Crystal & Space group & System & Method & Remark & Result & measured \\
\hline
cobalt nickel germanide (CoNiGe$_{4}$) & R$\bar{3}$m & +1% uniaxial strain parallel to [0001] & PW91 & - & density of states within about 0.2 eV of the Fermi level 0.338 states/eV per atom & - \\
ε-HFeO$_{2}$ & - & - & HSE03 & - & largest spin moment on one atom 4.050 μB & HFeO2 (α (goethite), Pnma): ordered moment = 4 μB (for Fe) \\
wurtzite ZnSe & P6$_{3}$mc & ε$_{biax}$ = +2.4% in the (10$\bar{1}$0) plane & PET-OMAD-S (machine-learned potential) & - & lowest optical phonon at the zone centre (negative if imaginary) 53.84 cm⁻¹ & - \\
SrLaMn3O7 & P21, No. 4 & - & PBE+U & - & volume 14.6 Å³ per atom & - \\
indium gallium nitride (InGaN$_{2}$) & P3m1 & - & SCAN & - & theoretical band gap 0.49 eV & In0.5Ga0.5N (alloy, wurtzite, P63mc): band gap = 1.75 eV (film, 295 K, optical absorption) \\
titanium niobium aluminum carbide (TiNbAlC) & P$\bar{6}$m2 & ε$_{biax}$ = +1% in the (0001) plane & optB88-vdW & - & density of states within about 0.2 eV of the Fermi level 0.364 states/eV per atom; energy relative to the unstrained cell 2.840 meV/atom; mean in-plane stress, positive in tension 3.130 GPa & - \\
NaLiLa$_{2}$Hf$_{4}$O$_{12}$ & P1 & - & WC & doubtful: it includes the strain energy of another functional's geometry & energy of formation -3.35 eV per atom & - \\
titanium chromium nitride (Ti$_{2}$CrN$_{3}$) & P$\bar{3}$m1 & +4.5% uniaxial strain parallel to [0001] & SevenNet-0 (machine-learned potential) & - & volume 9.7 Å³ per atom & - \\
gallium telluride (GaTe) & - & sheet, using the GaSe cell parameters & HSE06@PBE & - & ionization potential 4.81 eV & - \\
magnesium zinc oxide (MgZnO$_{2}$) & P3m1 & P3m1-ordered, unlike-pair fraction 50% & DFT (PBEsol) & - & theoretical band gap 1.63 eV & MgZnO2 (alloy, P63mc): band gap = 4.5 eV (film) \\
Bi$_{4}$S$_{3}$Te$_{3}$ & - & sheet, uniaxial ΔL/L$_{0}$ = +2% along the in-plane direction orthogonal to a shortest lattice vector & DFT (PBE) & doubtful & electron affinity 4.36 eV & - \\
high-temperature tetragonal NbPO$_{5}$ & - & under +4.5% shear between [001] and [100] & HSE06@PBE & - & theoretical band gap 5.32 eV & - \\
fcc Ni & - & - & r2SCAN meta-GGA & - & net moment 0.75 μB per atom & saturation moment per atom = 0.606 μB (extrapolated to 0 K) \\
scandium gallium oxide (ScGaO$_{3}$) & R32 & - & DFT (PBE) & - & shear modulus (Hill average) 77.54 GPa; Young's modulus (Hill average) 204.0 GPa; elastic constant C11 315.5 GPa; elastic constant C12 148.0 GPa; elastic constant C13 116.5 GPa & - \\
lead germanide (PbGe) & P3m1 & - & DFT-LDA & - & density of states within about 0.2 eV of the Fermi level 0.376 states/eV per atom & - \\
full-Heusler TaFe2Al & Fm-3m & - & HSEsol & - & theoretical band gap 1.74 eV & - \\